DFT results

Task: estimate the DFT (r2SCAN) result for the (021) surface of Pt6Cu3H (Pmmn).
Answer: surface energy per unit area 1.5 J/m^2

Task: estimate the r2SCAN+rVV10 result for Hf(SeO3)2 (hafnium selenite) (Pa-3, No. 205).
Answer: average volume per atom 16 Å^3/atom

Task: estimate the DFT (r2SCAN) result for YHfN2 (I4_1/amd, No. 141).
Answer: magnetic moment per atom 0.0 μB per atom

Task: estimate the DFT (r2SCAN) result for KCdAlP2 (P2/m).
Answer: bulk elastic modulus 46 GPa

Task: estimate the r2SCAN+rVV10 result for Ca4AgAsSe2 (I4/mmm, No. 139).
Answer: bulk elastic modulus 46 GPa

Q: What does r2SCAN+rVV10 give for CsRbAl6O4N4 (C222, No. 21)?
A: The calculated density is 4.16 g cm⁻³ and the cohesive energy Ec is 5.51 eV atom⁻¹.

Task: estimate the DFT (r2SCAN) result for TiNi6Pt4ZnAl8 (P4mm).
Answer: shear elastic modulus 69 GPa and E 183 GPa

Task: estimate the DFT (r2SCAN) result for β-PbO (Pbcm).
Answer: average volume per atom 20 Å^3/atom
When it is measured, the volume is 19.30 Å³/atom (diffraction).

Q: What does DFT (r2SCAN) give for Y2PdSn6 (Cmmm)?
A: The calculated density is 7.35 g cm⁻³, the signed distance to the hull of all other phases (positive above) is -6 meV/atom, the cohesive energy Ec is 4.10 eV atom⁻¹ and the D(EF) is 0.31 per eV per atom.

Task: estimate the r2SCAN+D4 result for H2Si2O3 (P321).
Answer: average volume per atom 14 Å^3/atom
In experiments on H2Si2O3 (R-3), the volume is 12.79 Å³/atom (100 K, diffraction).

Q: What does HSE06+D3 give for PtRuP8F24 (Cmm2, No. 35)?
A: The average volume per atom is 16 Å^3/atom.

Task: estimate the r2SCAN+rVV10 result for Ba5Ir6B6 (I4/mmm, No. 139).
Answer: average volume per atom 22 Å^3/atom